Simulation summary

According to PBEsol, stranskiite (CuZn2As2O8) (biaxially strained by +1.5% in the (010) plane) has a magnetization M of 0.08 μB/atom.
At the PBEsol level, Zr5HfCN5 [No. 156] (-1.5% uniaxial deformation along [1-100]) shows an a of 3.198 angstrom, a c of 15.86 angstrom, a mass per unit volume of 8.396 g/cm³, a nearest-neighbor distance averaged over all atoms of 2.261 angstrom, a minimum first-shell distance around Hf of 2.246 angstrom and a largest Hf–ligand distance in the first coordination shell of 2.289 angstrom.
At the SevenNet-l3i5 (machine-learned potential) level, Be2ZnBr6 [No. 21] shows a minimum optical phonon frequency ω_min at the Γ point (imaginary modes negative) of -39.09 1/cm.
According to LDA, Janus SnSSe [P3m1] (+2.4% biaxial strain in the (0001) plane, other dimensions held) has a computed band gap Eg of 0.52 eV. In experiments on SnSSe (alloy, P-3m1), the band gap is 1.59 eV (nanostructure, diffuse reflectance).
According to PBEsol, Fe2OS [No. 160] has a magnetization M of 0.00 μB/atom.
According to PBE, MnFe2 [No. 164] (biaxially strained by -1.5% in the (0001) plane) has an a of 3.952 angstrom, a c of 2.454 angstrom, a mass per unit volume of 8.338 g/cm³, a nearest-neighbor distance averaged over all atoms of 2.423 angstrom, a minimum first-shell distance around Mn of 2.425 angstrom and a largest Mn–ligand distance in the first coordination shell of 2.454 angstrom.
At the PBEsol level, RhCo2 [No. 12] (-2% uniaxial deformation along [010]) shows a largest Rh–ligand distance in the first coordination shell of 2.626 angstrom and an average strain perpendicular to the loading direction of 0.594 %.
According to WC, ordered Hg0.5Mg0.5S [No. 186] has an E_form of -0.81 eV per atom.
At the PBEsol level, NaCu3Ru2S6 [No. 12] shows a computed band gap Eg of 0.00 eV.
At the RPBE level, PtAuZn2Ge2 [No. 166] shows a N(E) within ~0.2 eV of EF of 0.344 states/eV per atom.
According to PBE+D3(BJ), 1T-SnSe2 [P-3m1] (-0.5% biaxial strain in the (0001) plane) has a minimum optical phonon frequency ω_min at the Γ point (imaginary modes negative) of 122.8 1/cm.
At the PBE0 level, ScCu2GaO4 [No. 164] (cell parameters taken from ScCu2InO4) shows a computed min. direct gap of 3.333 eV.
According to PBEsol, Ti2TaWAl8 [No. 44] (+1.5% uniaxial deformation along [100]) has a largest Ta–ligand distance in the first coordination shell of 3.097 angstrom and an average strain perpendicular to the loading direction of -0.431 %.
At the WC level, BaPbO2 [No. 166] shows a computed band gap Eg of 0.00 eV.
At the AM05 level, Ga2AlAs3 [No. 8] shows an E_form of -0.36 eV per atom.
At the Stillinger-Weber (force field) level, CdHg2S3 [No. 21] shows an average volume per atom of 25.0 Å³ per atom.
According to PBE, La7Mn2Zn [No. 127] has an E_form of 0.07 eV per atom.
At the PET-MAD-S 1.6 (machine-learned potential) level, B3ScAl2N6 [No. 157] shows a minimum optical phonon frequency ω_min at the Γ point (imaginary modes negative) of 96.01 1/cm.
According to LDA, WC-type TaC has a N(E) within ~0.2 eV of EF of 0.780 states/eV per atom, an average vF of 3.859 10⁵ m/s and an energy relative to the rock-salt phase of 428.6 meV/atom.
At the PBE level, AgCuO4 [No. 74] (uniaxial ε_[010] = +2%, ε⊥ = 0) shows a magnetization M of 0.05 μB/atom.
At the SevenNet-0 (machine-learned potential) level, wurtzite-stannite Ag2ZnSnS4 shows an average volume per atom of 23.8 Å³ per atom.
According to HSE06, AuInSe2 [P3m1] has a computed band gap Eg of 0.00 eV.
According to r2SCAN, Cs2LiInCl6 [No. 166] (biaxially strained by -1.6% in the (0001) plane) has a harmonic average of the effective mass of holes over crystal directions of 1.619 m_0, a strain energy Es of 2.506 meV/atom and a ⟨σ∥⟩ (tension positive) of -0.783 GPa.
At the optB88-vdW level, hcp Al (remark: without LO-TO splitting) shows a highest phonon wavenumber at q = 0 (without LO–TO splitting) of 266 1/cm.